CsSbS2 (P21/c): calculated and measured properties

Volume
- calculated, r2SCAN meta-GGA: 33.74 Å³/atom
- calculated, RPBE: 46.65 Å³/atom
- calculated, r2SCAN+D3: 32.42 Å³/atom
- calculated, GGA-PBEsol: 31.56 Å³/atom
- calculated, optB88-vdW: 32.69 Å³/atom
- calculated, vdW-DF3-opt2: 31.9 Å³/atom
- calculated, revPBE+D3: 32.25 Å³/atom
- calculated, HSE06+D3: 30.7 Å³/atom
- calculated, HSE06 hybrid DFT: 34.42 Å³/atom
- calculated, r2SCANh: 33.84 Å³/atom
- calculated, PBE0: 34.5 Å³/atom
- calculated, DFT-LDA: 29.85 Å³/atom
- calculated, rev-vdW-DF2: 32.23 Å³/atom
- calculated, GGA-PBE: 34.76 Å³/atom
- expt.: 32.64 Å³/atom (diffraction)